First-principles data

According to DD-RSH-CAM with spin-orbit coupling, chalcopyrite AlCuS₂ has a calculated E_gap of 4.01 eV. In experiments on it, the band gap is 3.5 eV (chalcopyrite, direct).

According to HSE06, Pb₉Cl₂O₈F₁₆ (No. 148) has a calculated E_gap of 6.11 eV.

According to an optimally tuned hybrid, ErKTe₂ (No. 166) (remark: 4f levels left out) has a calculated E_gap of 2.59 eV.

At the r²SCAN+rVV10 level, Bi₂Ba₅O₂ (No. 9) shows a calculated E_gap of 1.12 eV.

At the HSE06 level, Al₂SbP (No. 115) shows a calculated E_gap of 1.24 eV.

According to r2SCAN, LiScSi2O6 (C2/c) has a calculated E_gap of 5.64 eV.

According to HSE06, HfMgO₃ (No. 161) has a calculated E_gap of 6.92 eV.

According to HSEsol, HgMgSe₂ (No. 31) has a calculated E_gap of 1.26 eV.

At the HSEsol level, rock-salt-derived NbMg₂N₃ (No. 12) shows a calculated E_gap of 1.80 eV.

At the r2SCAN level, cubic perovskite CdTlF₃ shows a calculated E_gap of 4.29 eV.

At the HSE06 level, PdNa₆F₈ (No. 225) shows a calculated E_gap of 4.04 eV.

According to r2SCAN, Al₄GdCa (No. 216) has a calculated E_gap of 0.00 eV.

According to r²SCANh, orthorhombic perovskite InBiO₃ (No. 33) has a calculated E_gap of 4.19 eV.

According to HSE06, Bi₂O₂S (No. 139) has a calculated E_gap of 1.55 eV.

According to HSE06, Sm₄O₄Se₃ (No. 38) (remark: 4f levels left out) has a calculated E_gap of 2.13 eV. When it is measured, the optical gap is 1.9 eV (roughly, at an unstated temperature, by diffuse reflectance).

At the evGW0 level, monoclinic WO3 (P21/c) shows a calculated E_gap of 3.30 eV. When it is measured, the band gap is 2.7 eV (n-type).

At the r2SCAN level, ZrHf₂Ge₂ (No. 127) shows a calculated E_gap of 0.00 eV.

At the HSE06 level, Ca5Bi3O (Fmmm) shows a calculated E_gap of 0.00 eV.

According to r2SCAN, Sr3Hg2In9 (Immm) has a calculated E_gap of 0.00 eV.

According to HSE06, Fe₂Ba₃O₆ (No. 148) has a calculated E_gap of 4.20 eV.

At the an optimally tuned hybrid with spin-orbit coupling level, SrReN3 (C2/c) shows a calculated E_gap of 3.18 eV.

According to r2SCAN, YCa₄Se₅ (No. 139) has a calculated E_gap of 0.00 eV.

According to r2SCAN, Hf2TiC2 (C2/m) has a calculated E_gap of 0.00 eV.

According to HSEsol, Au₂BaS₂ (No. 141) has a calculated E_gap of 2.36 eV. Experiment gives it a band gap of 2.49 eV.